Computed values

formula  symmetry  system  functional  remark  electron affinity [eV]  experiment
NaNbO$_3$ (sodium niobium oxide)  -  (10-11) film, ≈9 Å thick, O → S substitution at the outermost O sites  HSE06@PBE  -  2.86  -
alpha-magnesium dihydride (100)  P4$_2$/mnm, #136  thickness t = 15.6 Å  PBEsol  -  2.94  -
cubic C (carbon)  Fd$\bar{3}$m, #227  (110) facet, film thickness: 13.8 Å, termination: H  HSE06@PBE  -  0.81  -
BCT-zinc(II) oxide (100)  -  thickness t = 5.5 Å  PBEsol  -  4.08  ZnO (wurtzite, P63mc): electron affinity = 4.35 eV
α-bismuth triselenide  -  sheet, 1L  HSE06@PBE  -  4.80  -
BiSbTe$_3$  -  V$_{\mathrm{Te}}^{×}$ (next to 2 Bi and 1 Sb) in a sheet, simulation box of 20 atoms  HSE06  doubtful  4.25  -
orthorhombic ordered W$_{0.5}$Mo$_{0.5}$Se$_2$  Pmmn, #59  sheet, 2-layer-thick film  PBE+D3(BJ)  -  3.83  -
Mg$_2$ZnO$_3$  -  (001) film, film thickness ~9 Å, {110}-oriented with respect to the parent cubic axes, Ca in place of the outermost Mg  PBE+rVV10L  -  1.72  -
rock-salt tin(II) selenide (001)  Fm$\bar{3}$m, #225  thickness t = 17.8 Å  HSE06  -  3.70  SnSe (orthorhombic (GeS-type, Pnma)): electron affinity = 4.03 eV ((100) face, photoemission plus optical absorption)
Te2As2S  C2/m  (010) surface, 7.7 Å film  HSE06@PBE  -  4.12  -
trigonal Ga$_2$NP (11$\bar{2}$0)  P3m1, #156  thickness t = 7.0 Å  PBEsol  -  4.26  -
PbSnO2  P4mm  sheet, 1 layer  rev-vdW-DF2  doubtful  3.40  -
Al2PAs  R3m  (11-20) surface, 7.9 Å film  PBE+D4  -  4.32  -
monoclinic HfSn$_3$S$_4$Se$_4$  Pm, #6  sheet, 2-layer-thick film  PBE+D3(BJ)  doubtful  5.63  -
monoclinic HfSn$_2$Se$_6$  C2/m, #12  sheet, 2-layer-thick film  PBE+D3(BJ)  -  5.54  -
schiavinatoite (BNbO$_4$)  -  (110) facet, thickness t = 8.7 Å  WC  -  5.14  -